Calculated properties

Experiment gives unstrained MoAl5 (P6322) a volume of 15.43 Å³/atom (diffraction).
Task: estimate the EAM (force field) result for hexagonal MoAl5 [No. 182] (+1% axial strain in the [0001] direction).
Answer: volume 17 Å³/atom